Formula & Space group & System & Method & Result & experiment \\
\hline
C$_{9}$H$_{5}$N & P-1 & - & rVV10 & average volume per atom 10.8 Å3/atom & volume = 11.28 Å³/atom (120 K, diffraction) \\
barium lead molybdenum oxide Ba$_{2}$PbMoO$_{6}$ & C2/m & - & HSE06 & average volume per atom 16.0 Å3/atom & - \\
Y2V2O7 & Fd-3m & +0.75% biaxial strain in the (111) plane & SevenNet-0 (machine-learned potential) & average volume per atom 11.9 Å3/atom & - \\
strontium silver arsenide SrAgAs & P6$_{3}$/mmc & - & r2SCAN & Debye temperature from elastic constants 271.7 K & Debye temperature = 220 K (single crystal, calorimetric, low-temperature Cp/T fit with T^3 and T^5 terms) \\